HfPtSe₄ (P2/m, No. 10), (100)-plane biaxial strain: +1.6%; MACE-MPA-0+D3(BJ) (machine-learned potential); energy relative to the unstrained cell: 3.314 meV/atom; mean in-plane stress, positive in tension: 1.471 GPa
tetragonal BaTiO3 (P4mm), +2% biaxial strain in the (110) plane; rigid-ion Morse (force field) (remark: doubtful); volume: 13.2 Å³ per atom; vs lab value: unstrained BaTiO3 (P4mm): volume 12.86 Å³/atom (diffraction)
BaFeO₃ (P6₃/mmc, No. 194); SevenNet-0 (machine-learned potential); volume: 14.4 Å³ per atom; vs lab value: BaFeO3 (R3m): volume 13.08 Å³/atom (293 K, diffraction)
3R-MoS₂ (R3m, No. 160), sheared by +1.5% between the [0001] and [112̄0] axes; SevenNet-l3i5+D3(BJ) (machine-learned potential) (remark: without LO-TO splitting); highest zone-center phonon: 460 cm⁻¹; vs lab value: unstrained MoS2 (P63/mmc): highest zone-centre phonon 470 cm⁻¹ (300 K, infrared reflectivity)
Re₂SSe₇W₂ (P3m1, No. 156); rev-vdW-DF2; density: 9.155 g/cm³; mean distance to the nearest neighbour: 2.516 Å; lattice constant a: 3.286 Å; lattice constant c: 25.69 Å; mean distance from the Re site to its 6 nearest neighbours: 2.507 Å
1T-PtSe₂, (0001) biaxial strain, ε∥ = -3%, ε⊥ = 0; rev-vdW-DF2; lowest optical phonon at the zone centre (negative if imaginary): 168.5 cm⁻¹
alpha-Zr (P6₃/mmc, No. 194), +1% uniaxial strain parallel to [112̄0]; AM05; density of states within about 0.2 eV of the Fermi level: 1.042 states/eV per atom; mean Fermi velocity: 3.221 10⁵ m/s
Nd₂Tl₃Zn₃ (Pmmm, No. 47), (010)-plane biaxial strain: -1.6%; PET-OMat-S (machine-learned potential); volume: 24.2 Å³ per atom
CaO₃Sn (R3m, No. 160); WC (remark: doubtful: it includes the strain energy of another functional's geometry); energy relative to the Pm-3m structure: -25.14 meV/atom
Cd₅S₃Se₂ (Cm, No. 8), (001)-plane biaxial strain: -1.5%; PBE; longest distance from Cd to its first shell of neighbours: 2.673 Å; strain normal to the (001) plane: 1.807 %
TlGaPAs (Pmm2), on the lattice of InGaPAs; PBEsol; mean distance to the nearest neighbour: 2.439 Å; mean distance from the Tl site to its 4 nearest neighbours: 2.591 Å
MoS₄Se₂W₂, 2D slab, +1% equibiaxial in-plane strain; GFN1-xTB (tight binding); calculated band gap: 1.64 eV
Al₂Ga₃InN₆ (Cm, No. 8); r2SCAN; lattice constant a: 16.81 Å; lattice constant b: 3.208 Å; lattice constant c: 5.210 Å; density: 5.463 g/cm³; mean distance to the nearest neighbour: 1.928 Å; β of the conventional cell: 90.09 °
Al₄C₄Zr (P3̄m1, No. 164), +2% uniaxial strain parallel to [11̄00]; LDA; density of states within about 0.4 eV of the Fermi level: 0.119 states/eV per atom
Al2B4N5Sb (P3m1); PBE+D3(BJ); density of states within about 0.4 eV of the Fermi level: 0.210 states/eV per atom
LiRbS (P6₃/mmc, No. 194), at the lattice parameters of KLiS; PBEsol; mean distance to the nearest neighbour: 2.700 Å; mean distance from the Rb site to its 12 nearest neighbours: 3.267 Å